Compound, Space group, System, Functional, Remark, Result, expt.
orthorhombic Ta2Mo (001) surface, No. 69, t_film = 13.6 Å, DFT-PBE, -, E_surf 2.5 J/m^2, -
orthorhombic Ga3Al3P4As2, No. 25, "neutral arsenic on the aluminum site (site 1 of 3), 24-atom host supercell, chemical potentials taken from the elemental phases", PBE+D3(BJ), -, defect formation energy 2.6 eV, -
monoclinic InGaAlP3 (010) surface, No. 8, t_film = 4.0 Å, LAK, -, E_vac − E_CBM 3.5 eV, -
body-centered cubic columbium (110) surface, -, t_film = 13.9 Å, DFT-PBEsol, -, E_surf 2.3 J/m^2, "Nb (Im-3m): mean surface energy = 2.1 J/m² (high temperature, near melting point)"
K2NiF4, I4/mmm, "Cu substituting for Ni, 1 in 4", DFT-PBE, -, unit-cell parameter a 4.105 angstrom; c-axis lattice parameter 13.12 angstrom; mean dopant–neighbour distance over the 6 closest atoms 2.063 angstrom; ΔV_atom/V_atom 1.081 %, -
tetragonal WGeSi, No. 107, -1% biaxial strain in the (001) plane, DFT (r2SCAN), -, N(E) within ~0.4 eV of EF 0.175 states/eV per atom, -
SnGe3Si8, P1, "neutral Si vacancy (site 4 of 8), 24-atom cell, from the pure elements", MACE-MPA-0 (machine-learned potential), -, defect formation energy 2.3 eV, -
trigonal InGa2Al3N6, No. 156, "neutral gallium on the aluminum site (site 1 of 3), 36-atom host supercell, chemical potentials taken from the elemental phases", DFT (LDA), doubtful: it includes the strain energy of another functional's geometry, defect formation energy 1.7 eV, -
monoclinic Mg2CdZn2O5, No. 8, "neutral hydrogen in an interstitial position, 30-atom host supercell, chemical potentials taken from the elemental phases", DFT (LDA), doubtful: it includes the strain energy of another functional's geometry, defect formation energy -0.1 eV, -
orthorhombic GeS, Pnma, -, optB86b-vdW, -, theoretical lowest direct band-gap energy E_dir 1.176 eV, "smallest direct gap = 1.59 eV (single crystal, 295 K, photoreflectance)"
3R-WS2, R3m, -, HSE06@PBE, -, theoretical band-gap energy 1.5 eV, optical gap = 2.07 eV (3R)
TiTaSi2, R-3m, "neutral Ti interstitial, 28-atom cell", DFT-PBE, -, largest displacement magnitude among host-lattice atoms 1.103 angstrom, -
alpha-elemental tin (110) surface, -, "d_slab = 11.8 Å, hydrogen termination", DFT-PBE, -, valence band maximum below the vacuum level 4.4 eV, -
orthorhombic Zn5SSe3Te, No. 44, -, DFT-PBEsol, -, compression modulus 64 GPa, -
monoclinic Al5PSb3As, No. 8, -, DFT-PBEsol, -, hole eff. mass (directional harmonic avg.) 0.319 mₑ; enthalpy of mixing ΔH_mix from the Imm2 end members Al5PAs4 and Al5PSb4 10.74 meV/atom, -
1T-VS2, P-3m1, "sheet, 2 layers", r2SCAN+D3(BJ), -, cleaving energy 0.5 J/m^2, -
NbWCN, P3m1, "(11-20) surface, 4.4 Å film", DFT-PBE, -, N(E) within ~0.2 eV of EF 0.841 states/eV per atom, -
RhPb2, I4/mcm, "(101) surface, 11.2 Å film", DFT-PBEsol, doubtful: it includes the strain energy of another functional's geometry, E_surf 0.8 J/m^2, -
monoclinic GeSi2N4 (010) surface, No. 11, t_film = 4.5 Å, HSE06@PBE, -, theoretical lowest direct band-gap energy E_dir 2.021 eV, -
orthorhombic NbMo3S8, No. 25, "iron replacing molybdenum (site 1 of 3), 1 out of 6", PBE+D3(BJ), -, unit-cell parameter a 3.189 angstrom; lattice parameter b 11.79 angstrom; c-axis lattice parameter 5.524 angstrom; mean dopant–neighbour distance over the 6 closest atoms 2.309 angstrom; ΔV_atom/V_atom -1.159 %, -
willemite-II trisilicon tetranitride, -, "carbon replacing nitrogen, 1 out of 16", DFT-PBEsol, -, net magnetic moment of the simulation cell (spin only) 1 μB; highest spin moment of any atom 0.362 μB, -
A15 Cr3Ir, -, -, DFT-PBE, doubtful, N(E) within ~0.4 eV of EF 1.422 states/eV per atom, -
GeSiO4, P21/c, "(001) surface, 9.3 Å film", DFT (r2SCAN), -, valence band maximum below the vacuum level 7.6 eV, -
tetragonal iron diindium tetrasulfide, No. 141, -, hybrid DFT (HSE06), -, highest spin moment of any atom 3.354 μB, -
monoclinic Al4P3As, No. 8, -, DFT-PBE, -, volume per atom 22 Å3/atom, -
monoclinic YSc2Al3N6, No. 10, -, DFT-PBE, -, formation energy -1.3 eV per atom, -
L12 FeNi3, -, -, DFT-PBEsol, -, N(E) within ~0.4 eV of EF 0.848 states/eV per atom; spin polarization near EF -57.78 %; isotropic shear modulus μ (Hill approximation) 113.2 GPa; VRH-averaged elastic modulus E 291.4 GPa; elastic tensor component C11 323.2 GPa; elastic tensor component C12 180.6 GPa, "C11 = 246 GPa (298 K), C12 = 148 GPa (298 K)"
rhombohedral CuInSTe, No. 160, "platinum replacing copper, 1 out of 7", DFT-PBEsol, -, substitution energy 0.5 eV, -
orthorhombic MoReS4, No. 59, -, DFT-PBEsol, -, N(E) within ~0.4 eV of EF 0.409 states/eV per atom, -
monoclinic W2Co3Mo3, No. 5, -, DFT-PBEsol, -, ρ_calc 12.78 g/cm^3; mean nearest-neighbor separation 2.506 angstrom; unit-cell parameter a 5.135 angstrom; lattice parameter b 8.513 angstrom; c-axis lattice parameter 5.247 angstrom; cell angle beta (conventional cell) 109.4 °, -
rutile tin(IV) oxide (001) surface, -, t_film = 8.0 Å, DFT (r2SCAN), -, E_vac − E_CBM 5.7 eV, SnO2 (P42/mnm): electron affinity = 4.3 eV
orthorhombic Cs2SnI3Cl3, No. 42, -, DFT-PBE, -, ρ_calc 3.783 g/cm^3; mean nearest-neighbor separation 2.968 angstrom; unit-cell parameter a 11.36 angstrom; lattice parameter b 11.52 angstrom; c-axis lattice parameter 11.70 angstrom; mean nearest-neighbour distance of I 2.885 angstrom, -